DFT results

NiPS3 [C2/m] by vdW-DF-cx => lattice constant a 5.755 Å, b-axis lattice constant 9.972 Å, lattice parameter c 6.464 Å, crystallographic angle β 106.74 ° [observed: a = 5.81 Å (on the paper's own axes)]
Al5Co2 [P6_3/mmc] by rVV10 => lattice constant a 7.683 Å, lattice parameter c 7.610 Å [observed: a = 7.66, c = 7.59 Å (D8_11 (Al5Co2 type))]
NaSb [P2_1/c] by vdW-DF2 => ΔE_f -0.40 eV/atom [observed: formation enthalpy -0.3426 eV/atom (selected value of Hultgren et al.)]
ZnAs [Pbca] by vdW-DF2 => lattice constant a 7.206 Å, b-axis lattice constant 7.252 Å, lattice parameter c 7.231 Å [observed: a = 5.673, b = 7.275, c = 7.557 Å (300 K, diffraction, on the paper's own axes)]
H4Mg10O18Si3 [Pnn2] by r2SCAN0 => theoretical band gap 8.59 eV
kagome metal Bi5CsTi3 by BEEF-vdW => net magnetic moment μ 0.00 μ_B/atom
zinc-blende AlAs [F-43m], on the r2SCAN structure by TASK => theoretical band gap 2.45 eV [observed: band gap 2.2 eV (0 K)]
ilmenite nickel titanium oxide [R-3] by LAK (remark: in its own antiferromagnetic order) => net magnetic moment μ 0.00 μ_B/atom [observed: saturation moment per atom 0.446 μB (in a saturating field, 1.5 K, pulsed-field magnetisation)]
antifluorite diberyllium boride [Fm-3m] by BEEF-vdW => stiffness matrix element C33 270 GPa, stiffness matrix element C44 127 GPa, stiffness matrix element C66 127 GPa
rock-salt NaCl [Fm-3m] by rev-vdW-DF2 => lattice constant a 5.620 Å [observed: a = 5.64 Å (cubic)]
La5Si3 [I4/mcm] by vdW-DF-cx => lattice constant a 7.942 Å, lattice parameter c 13.589 Å [observed: a = 7.95, c = 14.04 Å (Cr5B3 type)]
pyrochlore La2Hf2O7 [Fd-3m] by r2SCANh (remark: without LO-TO splitting) => highest phonon wavenumber at q = 0 (without LO–TO splitting) 765 1/cm [observed: highest zone-centre phonon 755 cm⁻¹ (pyrochlore, powder, highest Raman-active mode, F2g, Raman spectroscopy)]